In the lab, unstrained ZrO2 (P42/nmc) shows a volume of 11.16 Å³/atom (diffraction). At the r²SCAN level, ZrO2 (P42/nmc) (-2% biaxial strain in the (100) plane) shows a volume per atom of 11 Å3/atom. At the r2SCAN+SOC level, TaWMo4 (No. 65) shows a volume per atom of 16 Å3/atom. According to GGA-PBEsol, Cu4Si (No. 87) (+0.75% [001] uniaxial strain) has a volume per atom of 11 Å3/atom. At the rev-vdW-DF2 level, BSF (P3m1) shows a volume per atom of 14 Å3/atom. Experiment gives BaSnS2 (P21/c) a volume of 28.57 Å³/atom (diffraction). At the AM05 level, BaSnS2 (Pm) shows a volume per atom of 27 Å3/atom. According to GGA-PBEsol, Sr2HfS4 (No. 139) has a volume per atom of 25 Å3/atom. According to r²SCAN, Cu3Ge (No. 221) has a volume per atom of 12 Å3/atom. In experiments on unstrained Na3Sb (P63/mmc), the volume is 29.48 Å³/atom (diffraction). According to GGA-PBEsol, cubic Na3Sb (-1% [001] uniaxial strain) has a volume per atom of 26 Å3/atom.